Computed values

Compound & Symmetry & System & Method & Remark & Result & measured \\
\hline
cubic ReO₃ & - & starting from the R3̄c structure & PBEsol & doubtful & density of states N(E) averaged over approximately EF ± 0.4 eV 0.213 states/eV per atom & - \\
Mn₂GaAlSn₂ & P4mm & NSP calculation & LAK & - & density of states N(E) averaged over approximately EF ± 0.4 eV 0.709 states/eV per atom & - \\
Sb & Pm-3m & - & PBEsol & doubtful & density of states N(E) averaged over approximately EF ± 0.4 eV 0.554 states/eV per atom & - \\
Si₃C & P3m1 & (0001) in-plane biaxial strain of +1.6% & GFN1-xTB (tight binding) & - & density of states N(E) averaged over approximately EF ± 0.4 eV 0.167 states/eV per atom; strain energy Es 5.817 meV atom⁻¹; mean biaxial stress (tension positive) 3.483 GPa & - \\
TaVCN & P31m & ε = +1.5% along [112̄0], all other strain components zero & PBEsol & - & density of states N(E) averaged over approximately EF ± 0.4 eV 0.615 states/eV per atom; strain energy Es 3.752 meV atom⁻¹; uniaxial stress (tension positive) 8.277 GPa & - \\
SnIn & Fd3̄m & - & PBE & doubtful: the k-mesh, or the interpolation on it, may be too coarse & density of states N(E) averaged over approximately EF ± 0.4 eV 0.466 states/eV per atom & - \\
WMoSe₂Te₂ & Pm & uniaxial [100] strain of +2% & LDA & - & density of states N(E) averaged over approximately EF ± 0.4 eV 0.337 states/eV per atom & - \\
RuCoIr2Si8 & P2/m & at 2.5 GPa & PBEsol & - & density of states N(E) averaged over approximately EF ± 0.4 eV 0.425 states/eV per atom & - \\
RuAl₂ & Pmmn & - & PBEsol & - & density of states N(E) averaged over approximately EF ± 0.4 eV 0.407 states/eV per atom & - \\
TiPt₃Se₈ & C2/m & (100) in-plane biaxial strain of +1.2% & r2SCAN+D3(BJ) & - & density of states N(E) averaged over approximately EF ± 0.4 eV 0.269 states/eV per atom; strain energy Es 2.706 meV atom⁻¹; mean biaxial stress (tension positive) 1.617 GPa & - \\
YTiZr₂ & P3m1 & (0001) in-plane biaxial strain of -1.5% & PBEsol & - & density of states N(E) averaged over approximately EF ± 0.4 eV 1.300 states/eV per atom & - \\
Mo₃AlC₂ MAX phase & - & lattice parameters set to Ta₃AlC₂ values & PBEsol & - & density of states N(E) averaged over approximately EF ± 0.4 eV 0.742 states/eV per atom & - \\
HfMoWTiO₈ & Pmmm & - & LAK & doubtful: the average over energy may be far from the value at the Fermi level itself, and can even change the other way & density of states N(E) averaged over approximately EF ± 0.4 eV 0.284 states/eV per atom & - \\
Co₂Pt₅IrSi₈ & Cm & - & LDA & - & density of states N(E) averaged over approximately EF ± 0.4 eV 0.225 states/eV per atom & - \\
ordered Hf₀.₅Zr₀.₅H₂ & Fd3̄m & - & PBEsol & - & density of states N(E) averaged over approximately EF ± 0.4 eV 0.346 states/eV per atom; E − E(R3̄m ordering) 2.792 meV atom⁻¹ & - \\
Hf₃ZrTi₂N₆ & P1̄ & (001) in-plane biaxial strain of +0.8% & r2SCAN & - & density of states N(E) averaged over approximately EF ± 0.4 eV 0.366 states/eV per atom; strain energy Es 2.144 meV atom⁻¹; mean biaxial stress (tension positive) 3.771 GPa & - \\
Pd₄Au₃Ag₂Sn₃ & P3̄m1 & (112̄0) in-plane biaxial strain of +2.4% & PBEsol & - & density of states N(E) averaged over approximately EF ± 0.4 eV 0.401 states/eV per atom; strain energy Es 7.903 meV atom⁻¹; mean biaxial stress (tension positive) 2.978 GPa & - \\
V₂WMoTe₈ & P3m1 & (0001) in-plane biaxial strain of +1% & PBE & - & density of states N(E) averaged over approximately EF ± 0.4 eV 0.323 states/eV per atom; spin polarisation near the Fermi level -16.42 %; maximum atom-resolved spin moment 0.814 μB & - \\
TiMoN₂ & P3m1 & - & SCAN & - & density of states N(E) averaged over approximately EF ± 0.4 eV 0.383 states/eV per atom & - \\
ScB₅N₆ & P6̄m2 & lattice parameters set to AlB₅N₆ values & r2SCAN+D3(BJ) & - & density of states N(E) averaged over approximately EF ± 0.4 eV 0.075 states/eV per atom & - \\
ZrTaW2Si8 & C222 & -3% uniaxial strain along [100] & PBEsol & - & density of states N(E) averaged over approximately EF ± 0.4 eV 0.380 states/eV per atom; uniaxial stress (tension positive) -5.258 GPa & - \\
MgTi₂O₄ spinel & Fd3̄m & (001) in-plane biaxial strain of +1% & PBEsol & - & density of states N(E) averaged over approximately EF ± 0.4 eV 0.576 states/eV per atom; spin polarisation near the Fermi level 6.97 %; maximum atom-resolved spin moment 0.129 μB & - \\
CoNi & Fd3̄m & - & PBEsol & - & density of states N(E) averaged over approximately EF ± 0.4 eV 1.199 states/eV per atom; spin polarisation near the Fermi level -63.90 %; maximum atom-resolved spin moment 1.598 μB; E − E(R3̄m ordering) -0.282 meV atom⁻¹ & CoNi (alloy, Fm-3m): ordered moment 1.8 μB (for Co, neutron diffuse scattering) \\
V₂Sn₂S₇Se & Cm & FM & PBE & - & density of states N(E) averaged over approximately EF ± 0.4 eV 0.489 states/eV per atom; spin polarisation near the Fermi level 44.14 %; maximum atom-resolved spin moment 0.988 μB & - \\